| Crystal | Symmetry | Case | Functional | Remark | Result | expt. |
|---|---|---|---|---|---|---|
| HfWS2Se2 | - | two-dimensional (2D) nanosheet | DFT (PBEsol) | - | density of electronic states g(E) within roughly 0.2 eV on either side of the Fermi level 0.584 states/eV per atom | - |
| Zn3PAs | Cmme | - | PET-MAD-S 1.6 (machine-learned potential) | - | lowest zone-center optical phonon frequency (negative if imaginary) -45.61 cm^-1 | - |
| BiVS4 | P-6m2 | - | PBE+D3(BJ) | - | formation energy from the elements -0.32 eV per atom | - |
| InGaAlP3 | Imm2 | under biaxial strain of +2% in the (001) plane, other dimensions fixed | GFN1-xTB (tight binding) | - | elastic strain energy 8.745 meV atom⁻¹; average in-plane stress (σxx + σyy)/2 (tensile > 0) 2.887 GPa | - |
| ordered MoS1.5Se0.5 | P3m1 | uniaxial strain ε = -3% along [1-100] | GW (G₀W₀@LDA) | doubtful | calculated energy band gap 1.23 eV | MoS1.5Se0.5 (alloy, P63/mmc): optical gap 1.79 eV (1 layer, photoluminescence) |
| CaGa2As2 | P21/c | - | WC | doubtful: it includes the strain energy of another functional's geometry | formation energy from the elements -0.59 eV per atom | - |
| cubic tripotassium antimonide | - | at a pressure of 2 GPa | PBE+D3 | - | lowest zone-center optical phonon frequency (negative if imaginary) 79.07 cm^-1 | - |
| PbSiCSn | Cm | - | DFT (r2SCAN) | - | density of electronic states g(E) within roughly 0.4 eV on either side of the Fermi level 0.314 states/eV per atom | - |